With hybrid DFT (HSE06), we obtain for Cs2HgSn [C2] a theoretical Eg of 0.85 eV. Calculations on Ba2SiP4 [I-42d] with hybrid DFT (HSE06) yield a theoretical Eg (direct) of 1.93 eV. With DFT (PBE), we obtain for CePd2In [P6_3/mmc] a mean atomic volume of 21.5 Å^3/atom. In experiments on it, the volume is 21.32 Å³/atom (diffraction). Calculations on Gd4Ir3 [I-43d] with DFT (PBE) yield a density ρ of 12.32 g/cc, a decomposition energy (negative if stable) of 39 meV/atom, a cohesive energy Ec of 5.95 eV per atom and a N(EF) of 0.50 per eV per atom. Calculations on Na2PtS2 [Cmc21] with r²SCAN+rVV10 yield a density ρ of 5.16 g/cc, a decomposition energy (negative if stable) of -23 meV/atom and a cohesive energy Ec of 3.92 eV per atom. With r²SCAN+rVV10, we obtain for Gd2OS2 [P2_1/c] a net magnetization of 0.00 μB/atom. With r²SCAN+U, we obtain for Fe2(OH)F5 [C2] a formation energy from the elements of -2.30 eV per atom. With DFT (r2SCAN), we obtain for KCuNiF6 [P4/nmm] a density ρ of 3.97 g/cc, a cohesive energy Ec of 3.84 eV per atom and a N(EF) of 0.148 per eV per atom. Calculations on Ra2AcSbO6 [P-3m1] with r²SCANh yield a theoretical Eg (direct) of 3.36 eV, a density ρ of 7.01 g/cc and a decomposition energy (negative if stable) of 223 meV/atom. Calculations on ZnMn2F6 [C2/m] with DFT (PBE) yield a net magnetization of 0.56 μB/atom. With DFT (r2SCAN), we obtain for Yb3SnN [Pm-3m] a formation energy from the elements of -1.21 eV per atom. Calculations on KNiO2 [C2/m] (start: r²SCAN) with DFT (r²SCAN) yield an Eg (r2SCAN starting point of G0W0) of 0.78 eV. Calculations on RbBa2Cr2F11 [I4/mmm] with r²SCAN+U+rVV10 yield a maximum on-site magnetic moment of 2.37 Bohr magnetons, a saturation magnetization of 0.00 T and an energy of the lowest non-ferromagnetic order relative to the ferromagnetic state of -13 meV per magnetic atom. With DFT (r2SCAN), we obtain for AgVF6 [R-3] a density ρ of 4.07 g/cc, a decomposition energy (negative if stable) of -62 meV/atom and a cohesive energy Ec of 4.16 eV per atom. Calculations on LiSnN [P6_3mc] with optB86b-vdW yield a formation energy from the elements of -0.28 eV per atom. With DFT (PBE), we obtain for LiMnF3 [Pnna] a maximum on-site magnetic moment of 4.18 Bohr magnetons, a saturation magnetization of 0.00 T and an energy of the lowest non-ferromagnetic order relative to the ferromagnetic state of -20.7 meV per magnetic atom. With DFT (r2SCAN), we obtain for CsSr(N3)3 [C2/c] a density ρ of 3.15 g/cc, a decomposition energy (negative if stable) of 36 meV/atom and a cohesive energy Ec of 4.36 eV per atom. With DFT (PBE), we obtain for CrTiN2 [Imm2] a mean atomic volume of 8.8 Å^3/atom. With DFT (r2SCAN), we obtain for Mn3NbO8 [Cmmm] a formation energy from the elements of -2.27 eV per atom. Calculations on NiMnI4 [R-3m] with r²SCAN+rVV10 yield a formation energy from the elements of -0.57 eV per atom. With DFT (PBEsol), we obtain for Ti3CrFe4 [Im-3m] a density ρ of 7.25 g/cc and a N(EF) of 1.34 per eV per atom. Calculations on LiNiB [P6_222] with DFT (r2SCAN) yield a density ρ of 4.36 g/cc, a decomposition energy (negative if stable) of 60 meV/atom, a cohesive energy Ec of 4.41 eV per atom and a N(EF) of 0.17 per eV per atom. With DFT (r2SCAN), we obtain for Li2ReO4 [I41md] a density ρ of 6.64 g/cc, a decomposition energy (negative if stable) of 70 meV/atom and a cohesive energy Ec of 5.11 eV per atom. With DFT (r2SCAN), we obtain for Pa2CuSn6 [Fm-3m] a formation energy from the elements of -0.03 eV per atom. Calculations on RaSiO2S [P2_12_12_1] with hybrid DFT (HSE06) yield a theoretical Eg of 5.10 eV. Calculations on BaSrCa2 [P4mm] with DFT (r2SCAN) yield a formation energy from the elements of 0.03 eV per atom. With DFT (PBE), we obtain for ScTa2B6 [P6/mmm] a formation energy from the elements of -0.81 eV per atom. Calculations on Lu8Te [P-62m] with DFT (r2SCAN) yield a density ρ of 9.92 g/cc, a decomposition energy (negative if stable) of -7 meV/atom, a cohesive energy Ec of 4.41 eV per atom and a N(EF) of 0.84 per eV per atom. Calculations on BaRhPdAs2 [I4/mmm] with DFT (r2SCAN) yield a mean atomic volume of 22.0 Å^3/atom. Calculations on Rb2PdICl5 [I4mm] with r²SCAN+rVV10 yield a net magnetization of 0.00 μB/atom. With DD-r²SCANH with spin-orbit coupling, we obtain for CsLiCd3O4 [P2_1/m] a theoretical Eg of 2.47 eV. Calculations on Cs2Sn2O3 [Pnma] with HSEsol yield a net magnetization of 0.00 μB/atom.